First-principles data

* BiSbSeTe2 [R3m], sheet, 3 layers: PBE+D3(BJ) cleavage energy 0.45 J/m2
* BiSbSe2Te [P2/m], sheet, 1 layer: PBEsol+D3(BJ) calculated band gap 0.93 eV; vs observed: bulk BiSbSe2Te (tetradymite solid solution, R-3m): band gap 0.3 eV (77 K, scanning tunneling spectroscopy)
* Al6 Nb1 Ta1 (0 1 0) surface [C2/m, monoclinic], 9.6-Å-thick slab: GGA-PBE mean distance to the nearest neighbour 2.711 Å, distance between the film's outermost nuclei 7.763 Å, shortest distance between two atoms 2.662 Å
* GeSn2Si3N8 [Pm]: GGA-PBEsol mean electronic relative permittivity 5.154, long-wavelength refractive index (mean over directions) 2.270
* Cu2 Ga1 In1 O4 [P-3m1, trigonal], neutral missing gallium atom, relative to the pure elements, supercell of 32 atoms: r²SCAN defect formation energy 6.69 eV
* Hg1 Mg1 S2 [R3m, rhombohedral], gallium-for-mercury substitution, biaxial ε∥ = +1.5% in (0001) ({111} in cubic indices), 1/7 substitution: PET-OMAD-S (machine-learned potential) substitution energy -0.84 eV
* MgCdS2 [P3m1], (11-20) surface, 6.1 Å film: GGA-PBE (remark: doubtful: it includes the strain energy of another functional's geometry) surface energy 0.47 J/m2
* α-cristobalite germanium dioxide (0 0 1) surface, 9.0-Å-thick slab: r²SCAN calculated band gap 2.72 eV; vs observed: bulk GeO2 (rutile, P42/mnm): band gap 4.6 eV